First-principles data

compound & space group & case & measured & functional & V/N [A^3/atom] \\
\hline
potassium indium bromide K$_{3}$InBr$_{4}$ & I4/mmm & +2.4% (001) biaxial strain & - & GGA-PBEsol & 36 \\
intermetallic Ti$_{2}$AgAl$_{3}$ & Cmmm & - & - & GGA-PBEsol & 16 \\
intermetallic RhCuAl$_{2}$ & P4/mmm & - & - & r²SCAN & 13 \\
intermetallic Ca$_{2}$Pd$_{2}$Ag & Immm & - & - & GGA-PBEsol & 21 \\
lead silicide PbSi$_{3}$ & Fmm2 & - & - & GGA-PBEsol & 26 \\
KVOBr3Cl & P1 & +1.5% biaxial strain in the (001) plane & - & r²SCAN & 28 \\
MgSc2Ti & Cmmm & - & - & HISS+SOC & 22 \\
intermetallic ScZrRuCo & P4mm & +1.2% (100) biaxial strain & - & PET-OMat-S (machine-learned potential) & 17 \\
palladium diselenide & Pbca & under uniaxial strain of +2% in the [100] direction & unstrained PdSe2 (Pbca): volume = 21.20 Å³/atom (diffraction) & r²SCAN & 20 \\
intermetallic HfCoZn & Cmcm & - & - & r²SCAN & 15 \\
intermetallic CuSn & P2$_{1}$/m & - & CuSn (P63/mmc): volume = 19.33 Å³/atom (diffraction) & GGA-PBEsol & 18 \\
TiRuRhAl & Imm2 & - & - & HSE06 & 14 \\
NaAgS & P4/nmm & - & - & PET-OMAD-S (machine-learned potential) & 19 \\
sodium tantalum bismuth oxide Na$_{2}$TaBiO$_{6}$ & R3 & at 2 GPa & - & GGA-PBEsol & 12 \\
SrAlSiO$_{4}$F & C2/c & - & - & GGA-PBEsol & 11 \\
bismuth oxytelluride & I4/mmm & - & - & LDA & 19 \\
intermetallic HfPb & Cmcm & - & - & r²SCAN+SOC & 24 \\
SrCaMgPSb & Cmc2$_{1}$ & - & - & LDA & 27 \\
Mg4Pt3AuGa2 & C2 & +3% biaxial strain in the (001) plane & - & WC & 18 \\
rhombohedral perovskite potassium niobate & - & - & KNbO3 (P4mm): volume = 12.98 Å³/atom (diffraction) & r²SCAN & 13 \\
intermetallic TiIrCdAl & F$\bar{4}$3m & - & - & rVV10 & 16 \\
lithium gallium aluminum oxide Li$_{2}$GaAlO$_{4}$ & I$\bar{4}$ & - & - & TM & 10 \\
Ag2LiRhH6 & Fm-3m & - & - & LDA & 8 \\
aluminum gallium sulfide AlGaS$_{2}$ & Cm & - & - & LDA & 21 \\
intermetallic BaCuSn & P6$_{3}$/mmc & - & - & LDA & 28 \\
rocksalt germanium telluride & - & - & volume = 27.16 Å³/atom (diffraction) & SCAN+rVV10 & 26 \\
CuAsS & P$\bar{3}$m1 & -2.4% (10$\bar{1}$0) biaxial strain & unstrained CuAsS (Pnma): volume = 19.35 Å³/atom (298 K, diffraction) & HSE06 & 19 \\
Sr$_{4}$PoS$_{3}$ & Pm$\bar{3}$m & - & - & GGA-PBEsol & 30 \\
tetragonal barium tungstate & - & - & - & PET-OMat-S (machine-learned potential) & 18 \\
germanium carbide & R$\bar{3}$m & -1.5% (10$\bar{1}$0) biaxial strain & - & PET-OMat-S (machine-learned potential) & 12 \\
SnHf2SiO8 & C2/m & - & - & r²SCAN & 11 \\
gallium yttrium nitride GaY$_{4}$N$_{5}$ & Imm2 & - & - & GGA-PBEsol & 16 \\